{"formula": "Mn₂PBiS₆", "case": "nanosheet", "xc": "DFT-PBE", "formation energy [eV/atom]": -0.34}
{"formula": "CdV₄O₈", "sg": "C2/m", "xc": "DFT (r2SCAN)", "maximum atom-resolved spin moment [μB]": 1.790}
{"formula": "ZrO2", "sg": "P3121", "xc": "DFT-PBEsol", "average volume per atom [A^3/atom]": 25.1, "measured": "ZrO2 (P21/c): volume = 11.72 Å³/atom (diffraction)"}
{"formula": "Al", "sg": "R-3m", "xc": "DFT (r2SCAN)", "density of states N(E) averaged over approximately EF ± 0.4 eV [states/eV per atom]": 0.211}